Computed values

Task: estimate the r²SCAN result for the Rh2BeAl (102) surface in P4/mmm.
Answer: surface energy 2.43 J/m2

Q: What does r²SCAN give for AlOsO4 in P-1?
A: The shear modulus is 148 GPa and the Young's modulus is 370 GPa.

Q: What does r2SCAN+U give for Cu4Fe2O5 in I-42d?
A: The formation energy is -0.85 eV/atom.

Task: estimate the r²SCAN result for ZrPtGe in F-43m.
Answer: formation energy -1.13 eV/atom

Q: What does r2SCAN+rVV10 give for Ru3As2 in P-1?
A: The volume is 14.9 Å³/atom.

Task: estimate the harmonic phonons (r2SCAN, with PBEsol+U's Born charges) result for ThVO4 in I41/amd.
Answer: lowest optical phonon at Γ (negative if imaginary) by r2SCAN 46 cm⁻¹, highest phonon at Γ without the LO shift by r2SCAN 822 cm⁻¹, lowest phonon among the waves that double the cell (negative if imaginary) by r2SCAN 42 cm⁻¹, most imaginary phonon (negative, or 0 if there is none) by r2SCAN 0 cm⁻¹, top of the phonon spectrum by r2SCAN 866 cm⁻¹ and mean phonon frequency by r2SCAN 340 cm⁻¹

Q: What does r²SCAN give for TaFe4 in I4/mmm?
A: The formation energy is -0.01 eV/atom.

In the lab, AlN (F-43m) shows a smallest direct gap of 5.93 eV (film, spectroscopic ellipsometry).
Task: estimate the HSE result for layered hexagonal AlN.
Answer: calculated least direct gap 4.74 eV

Task: estimate the PBEsol+DMFT at 600 K with a fixed double counting result for FePtBe2 in I4/mmm (double counting: fixed, bands: pbesol, kelvin: 600).
Answer: magnetic ions' share of the states at the poorer edge of the gap by DMFT, taken as 0 if there is no gap or a wide band sets it 0.00 %

Task: estimate the HSE06 fit to orders, Monte Carlo result for ZrVO3 in R3c (transition: Néel).
Answer: Néel temperature by the fit to orders in HSE06 117 K

Task: estimate the r2SCAN+U result for NbV7O8 in C2/m.
Answer: volume 10.2 Å³/atom

Q: What does r2SCAN+rVV10 give for Y2Ge2N4Se in P-3?
A: The formation energy is -1.15 eV/atom.

Q: What does r²SCAN give for Ti4Ta3Mn in Im-3m?
A: The largest atomic moment is 3.63 μB, the magnetisation is 0.00 T, the size of the spin polarisation at Fermi level is 0.00 % and the lead of parallel spins over the best other order is -17 meV per magnetic atom.

Task: estimate the HSE result for MgMo2O7 in P-1.
Answer: calculated least direct gap 3.79 eV

Q: What does r2SCAN+rVV10 give for Ga2Ge3Bi5 in P1?
A: The density is 8.08 g/cm³, the energy above competing phases is 45 meV/atom, the cohesive energy is 3.05 eV/atom and the states at Fermi level is 0.13 per eV per atom.

Task: estimate the r²SCAN result for Co2SnGe in P-6m2.
Answer: volume 15.1 Å³/atom